[PET-MAD-S 1.6+D3(BJ) (machine-learned potential)] 3R-tungsten disulfide (space group R3m), nanosheet, 4 layers: cleavage energy = 0.54 J/m2
[r2SCAN] RuWO4 (space group P-421m), (100) surface, 9.5 Å film: VBM depth below vacuum = 5.80 eV
[MACE-MPA-0 (machine-learned potential)] TiSc2SiO7 (space group Cm), (010) surface, 4.4 Å film: specific surface energy = 1.42 J/m2
[EAM (force field)] AuAg3 (space group C2/m), (001) surface, 9.8 Å film: specific surface energy = 1.16 J/m2
[RPBE] TiRe, (010) film, about 9 Å thick ({110} on the underlying cubic axes), with Nb for the outermost Ti: E_vac − E_F = 4.26 eV
[PBEsol] L11 CuNi (space group R-3m): mean carrier speed at the Fermi energy = 3.482 10⁵ m/s
[HSE06] Pb2SSe (space group R-3m): calculated E_g = 0.69 eV [measured: PbS0.5Se0.5 (alloy, Fm-3m): band gap = 0.33 eV (300 K)]
[PBE0@PBE] Bi2Te2S (space group R-3m), nanosheet, 2 layers: calculated smallest direct gap = 1.412 eV [measured: bulk Bi2Te2S (R-3m): band gap = 0.22 eV (polycrystal, from the Seebeck coefficient against temperature)]
[PBE+D3(BJ)] ZrHfN2Cl2 (space group R3m), nanosheet, 3 layers: VBM depth below vacuum = 6.55 eV
[HSE06] Sn2Ge2SSe3 (space group R3m): calculated largest E_g near the Fermi energy = 0.489 eV, calculated energy gap between occupied and unoccupied states = 0.489 eV
[PBEsol] Co2PtPdSi4 (space group Pm), neutral Pt-on-Co antisite (next to 2 Co, 2 Pd and 6 Si), 32-atom cell: density of states within about 0.4 eV of the Fermi energy = 0.256 states/eV per atom
[PBEsol] CuCo (space group P-6m2), (11-20) surface, 6.1 Å film: mean nearest-neighbor separation = 2.358 angstrom, slab thickness between the outermost nuclei = 4.908 angstrom, min. internuclear distance = 2.277 angstrom
[PBEsol] Zr5C2N3 (space group C2/m), (100) surface, 10.9 Å film: E_vac − E_F = 2.61 eV
[HSE06] HgCd5S5Se (space group P31m), neutral Cd vacancy (V_Cd) (next to 4 S), 36-atom cell (remark: doubtful: the k-mesh, or the interpolation on it, may be too coarse): calculated largest E_g near the Fermi energy = 1.527 eV
[PBE] TiWC2 (space group R-3m), neutral W vacancy (V_W), 28-atom cell: average outward relaxation of the first-neighbor shell around the defect = 0.021 angstrom, maximum change in position of a host atom = 0.092 angstrom
[PBE] NiPdGeSi (space group Pmn21), (100) surface, 10.0 Å film: mean nearest-neighbor separation = 2.359 angstrom, slab thickness between the outermost nuclei = 8.440 angstrom, min. internuclear distance = 2.214 angstrom
[LDA] B20 cobalt monogermanide, (001) surface, 4.6 Å film (remark: doubtful: it includes the strain energy of another functional's geometry): specific surface energy = 1.66 J/m2
[PBE] CuTi (space group Pnma), (100) surface, 7.8 Å film: mean nearest-neighbor separation = 2.571 angstrom, slab thickness between the outermost nuclei = 6.546 angstrom, min. internuclear distance = 2.556 angstrom
[PBEsol] zirconium titanate (ZrTiO4) (space group C2/m), (100) surface, 18.2 Å film: electron affinity = 3.78 eV
[PW91] Zn7MgO8 (space group P3m1), F substituting for O (F_O) (site 7 of 8), 1 in 24 (remark: doubtful: it includes the strain energy of another functional's geometry): energy of substitution = 0.19 eV
[PBEsol] SnGe3O8 (space group C2): formation energy per atom = -1.58 eV atom⁻¹
[PBEsol] AlBNSb (space group P3m1), (11-20) surface, 5.1 Å film: VBM depth below vacuum = 4.55 eV
[HSE06@PBE] w-BN (space group P63mc), (10-10) surface, 6.6 Å film: calculated E_g = 5.48 eV [measured: bulk BN (phase not stated): band gap = 5.9 eV (298 K)]
[r2SCAN] hexagonal WSi2 (space group P6222), (0001) surface, 11.0 Å film: mean nearest-neighbor separation = 2.496 angstrom, slab thickness between the outermost nuclei = 8.938 angstrom, min. internuclear distance = 2.429 angstrom